Compound, Symmetry, Functional, Average volume per atom [A^3/atom], observed
Ni2 Pd1, Immm, MACE-MPA-0 (machine-learned potential), 13, -
scandium(III) selenide (Sc₂Se₃), P2₁/m, PET-OMat-S (machine-learned potential), 25, -
Sc2HfZr5N8, I4/mmm, r2SCAN, 12, -
Os3 Ru1 Ta4, C2, PBEsol, 16, -
Cd1 Se2 Te2 Zn3, P3m1, PBEsol, 27, -
Al2 Ga1 Te3, C2/m, PBEsol, 24, -
Pt2 Ta1, Immm, PET-MAD-S 1.6 (machine-learned potential), 16, Pt2 Ta1 (Cmcm): volume = 15.90 Å³/atom (diffraction)
Co2 Cu1 Ru2, Cm, PET-OMat-S (machine-learned potential), 12, -
Al1 Au1, I4/mcm, EAM (force field), 25, -
Mg1 S1 Se1 Zn1, Cm, PBEsol, 22, -
Hg2 In1 Sb1 Sr1, C2/m, PBEsol, 27, -
Nb8Rh, I4/mmm, PBEsol, 17, -